Computed values

YTi₂N₃ in P3̄m1; SCAN+rVV10; volume: 10.9 Å³/atom
Ba₃Lu₄O₉ in R3, +1.5% uniaxial deformation along [11̄00]; GGA-PBEsol; volume: 16.0 Å³/atom; vs measured: unstrained Ba3Lu4O9 (R3): volume 16.24 Å³/atom (diffraction)
Ta2WAl9 in Fmmm; r²SCAN; volume: 15.4 Å³/atom
MgY₂Al in Immm; DFT-LDA; volume: 23.5 Å³/atom
LuAl2N3 in Imm2; GGA-PBEsol; volume: 12.2 Å³/atom
Sn₃PtS₇Te in R3m; Hartree-Fock; volume: 25.0 Å³/atom
In2Ga2PSb3 in Cm, at 3 GPa; GGA-PBEsol; volume: 27.6 Å³/atom
Ga2Al2BP5 in R3m, +1.5% biaxial strain in the (10-10) plane; r²SCAN; volume: 19.1 Å³/atom